Calculated properties

According to PBE+U, GdAuCu<sub>4</sub>Zn (space group Pnma) has a largest spin moment on one atom of 6.920 μB. At the r²SCAN level, a free-standing 2D crystal of FeCl<sub>3</sub> (remark: not the ground state) shows a largest spin moment on one atom of 3.962 μB. At the PBE+U level, K<sub>2</sub>Cr<sub>2</sub>Sb<sub>2</sub>O<sub>7</sub> (space group C2/m) shows a largest spin moment on one atom of 2.810 μB. At the PBE+U level, CsYV<sub>2</sub>O<sub>7</sub> (space group Pmc2<sub>1</sub>) shows a largest spin moment on one atom of 0.000 μB. According to r²SCAN, Nd<sub>2</sub>CuO<sub>4</sub> (space group I4/mmm) has a largest spin moment on one atom of 2.895 μB. In the lab, it shows an ordered moment of 1.3 μB (for Nd, 0.4 K, neutron diffraction). At the PBE+U level, rutile-type NiF<sub>2</sub> (+1.2% (001) biaxial strain) shows a largest spin moment on one atom of 1.870 μB, an energy relative to the unstrained cell of 1.255 meV/atom and a mean in-plane stress, positive in tension of 1.900 GPa. When unstrained NiF2 (tetragonal, P42/mnm) is measured, the ordered moment is 2 μB (for Ni, 23 K). At the PBE+U level, Zn<sub>2</sub>CrNi<sub>3</sub>O<sub>8</sub> (space group R-3m) shows a largest spin moment on one atom of 2.710 μB. At the LDA level, MnPS<sub>3</sub> (space group C2/m) (uniaxial strain ε = -1.5% along [010]) shows a largest spin moment on one atom of 4.511 μB. When unstrained MnPS3 (C2/m) is measured, the ordered moment is 4.43 μB (for Mn, by neutron diffraction).